{"compound": "cubic CoO", "space_group": "Fm-3m, No. 225", "method": "r²SCANh", "remark": "without LO-TO splitting", "highest optical phonon frequency at Γ [cm^-1]": 358, "expt.": "highest zone-centre phonon 336 cm⁻¹ (at room temperature, by infrared reflectivity, on a single crystal)"}
{"compound": "pyrochlore Ti2Y2O7", "method": "rVV10", "remark": "without LO-TO splitting", "highest optical phonon frequency at Γ [cm^-1]": 749}
{"compound": "cubic BAs", "space_group": "F-43m, No. 216", "method": "AM05", "remark": "without LO-TO splitting", "highest optical phonon frequency at Γ [cm^-1]": 691, "expt.": "highest zone-centre phonon 697.7 cm⁻¹ (zinc blende, single crystal, Raman spectroscopy)"}
{"compound": "rocksalt PbSe", "space_group": "Fm-3m, No. 225", "method": "HSE06+D3", "remark": "without LO-TO splitting", "highest optical phonon frequency at Γ [cm^-1]": 57, "expt.": "zone-centre TO phonon 5.4 meV (far-infrared reflection)"}